First-principles data

TcO(SO$_4$)·H$_2$O (C2) by r2SCAN meta-GGA -> volume 11.5 Å³ per atom
CdI2-type VCl2 (P-3m1) by r²SCAN+U+rVV10, by a search for non-collinear orders -> net moment with spins free to turn 0.00 μB per formula unit
V$_2$O$_3$ (divanadium trioxide) (C2/c) by r²SCAN+U -> density 4.90 g/cm³ [experiment: V2O3 (corundum, R-3c): density = 4.87 g/cm³ (given as specific gravity)]
Ta4VAs4P (P63/mmc) by r2SCAN meta-GGA -> density 10.89 g/cm³, energy above competing phases 12 meV/atom, cohesive energy 5.84 eV/atom, states at Fermi level 0.16 per eV per atom
CoFe2O4 (Imma) by HSE06 hybrid DFT -> formation energy -1.72 eV per atom [experiment: CoFe2O4 (Fd-3m): formation enthalpy = -1089 kJ/mol (298 K, Kubaschewski's thermochemical tables)]
Lu$_3$CN (P3m1) by HSE06 hybrid DFT -> formation energy -0.95 eV per atom
CrBa$_2$P$_2$ (Ibam) by r2SCAN meta-GGA -> net magnetic moment 0.00 μB per atom
SrRa$_7$O$_8$ (P4/mmm) by r²SCAN+rVV10 -> shear modulus 33 GPa, Young's modulus 86 GPa
CoYH$_3$ (Cmcm) by GGA-PBE -> largest atomic moment 0.59 μB, magnetisation 0.00 T, lead of parallel spins over the best other order -33 meV per magnetic atom
AuTlF$_4$ (I4/mcm) by HSE06 hybrid DFT -> theoretical band gap 2.64 eV
tetragonal FeMoO4 (No. 109) by PBE+U -> largest atomic moment 3.88 μB, magnetisation 0.00 T, lead of parallel spins over the best other order -113 meV per magnetic atom
TaI2Cl2 (Immm) by HSE06 hybrid DFT -> theoretical band gap 2.00 eV
AgGaI4 (I-4) by r2SCAN meta-GGA -> volume 41.2 Å³ per atom
Tl2TiBr6 (P21/c) by r²SCAN+rVV10 -> formation energy -1.21 eV per atom
CaFeO$_4$B (Cm) by r2SCAN meta-GGA -> formation energy -2.52 eV per atom
K4Nb4V2O17 (P-3m1) by r²SCAN+rVV10 -> shear modulus 53 GPa, Young's modulus 130 GPa